{"compound": "Ga₅N₄Sb", "space_group": "Imm2", "method": "DFT-PBEsol", "electronic density of states near the Fermi level (within about 0.2 eV) [states/eV per atom]": 0.112}
{"compound": "SrTiN₂", "space_group": "P4/nmm", "method": "DD-RSH-CAM", "calculated band-gap energy [eV]": 2.15, "lab value": "band gap = 1.63 eV (polycrystal, optical absorption edge)"}
{"compound": "Mg₆ZnAl", "space_group": "Pm3̄", "method": "hybrid DFT (HSE06)", "bulk elastic modulus [GPa]": 43}
{"compound": "A15 Ti₃Ir", "method": "vdW-DF-cx", "volume per atom [Å3/atom]": 15.3, "lab value": "volume = 15.71 Å³/atom (diffraction)"}
{"compound": "Rh2Ni2Mg3In", "space_group": "Fmmm", "system": "+3% biaxial strain in the (100) plane, other dimensions held", "method": "PET-MAD-S 1.6 (machine-learned potential)", "lowest optical-branch frequency at the BZ center (negative for an imaginary mode) [1/cm]": 52.86}
{"compound": "YLu₂F₃Br₆", "space_group": "C2/m", "method": "rVV10", "remark": "doubtful", "harmonic mean of the directional hole effective masses [m_0]": 1.652}
{"compound": "V₂Se", "space_group": "P4/nmm", "system": "on the lattice of Ta2Se", "method": "HSE06+D3(BJ)", "electronic density of states near the Fermi level (within about 0.2 eV) [states/eV per atom]": 0.630}
{"compound": "Cr3Si", "space_group": "Pm-3n", "system": "-2% biaxial strain in the (111) plane", "method": "DFT-PBEsol", "volume per atom [Å3/atom]": 10.8, "lab value": "unstrained Cr3Si (Pm-3n): volume = 11.81 Å³/atom (diffraction)"}
{"compound": "BaPdO₃", "space_group": "P6₃mc", "method": "PBEsol+U", "relative permittivity εr (electronic contribution, averaged over directions)": 5.709, "static refractive index n(0) averaged over directions": 2.389}
{"compound": "CN₂OS₂", "space_group": "P2₁2₁2₁", "method": "rVV10", "remark": "without LO-TO splitting", "ω_max(Γ) [1/cm]": 2136}
{"compound": "AlB₂N₃", "space_group": "I4̄m2", "system": "at 12 GPa", "method": "QSGW", "calculated lowest direct band-gap energy E_dir [eV]": 5.934}
{"compound": "InAlP2", "space_group": "P3m1", "method": "PET-OMat-S+D3(BJ) (machine-learned potential)", "lowest optical-branch frequency at the BZ center (negative for an imaginary mode) [1/cm]": 71.57, "mean phonon thermal conductivity κph at a temperature of 300 K [W m⁻¹ K⁻¹]": 35.05, "lattice thermal conductivity perpendicular to the c axis at 300 K [W m⁻¹ K⁻¹]": 39.21, "κph ∥ c at 300 K [W m⁻¹ K⁻¹]": 26.73, "average lattice thermal conductivity of the isotopically pure crystal at 300 K [W m⁻¹ K⁻¹]": 35.16}
{"compound": "Ta₂W₃Ni", "space_group": "R3̄m", "method": "DFT (r2SCAN)", "remark": "doubtful", "bulk resistivity at room temperature [μΩ-cm]": 83.5}
{"compound": "CaLi2SiSTe3", "space_group": "Cm", "method": "PET-OMat-S (machine-learned potential)", "bulk elastic modulus [GPa]": 24}
{"compound": "RhPt₂Si", "space_group": "C2/m", "method": "DFT-PBEsol", "remark": "without LO-TO splitting", "ω_max(Γ) [1/cm]": 397}
{"compound": "Ta2MoLi", "space_group": "P4/mmm", "system": "on the lattice of Ta2MoZn", "method": "DFT (r2SCAN)", "phonon-limited in-plane resistivity ρab at 300 K [μΩ-cm]": 25.07, "phonon resistivity ρph parallel to c at T = 300 K [μΩ-cm]": 31.15, "total EPC strength λ": 0.767, "electron mean free path at 300 K [nm]": 4.067}